DFT results

* RhBa$_{2}$ [No. 164], $\mathrm{V_{Rh}}^{0}$ defect (site 2 of 2), 36-atom cell, Ba-rich: r2SCAN E$_{f}$ -0.61 eV
* AlGaCu$_{2}$Te$_{4}$ [No. 121], $\mathrm{Li_{Cu}}$ defect, 1 in 8: PBEsol calculated maximum gap around the Fermi energy 0.269 eV, calculated energy gap between occupied and unoccupied states 0.269 eV [experiment: AlGaCu2Te4 (alloy, I-42d): band gap = 1.45 eV (nanostructure)]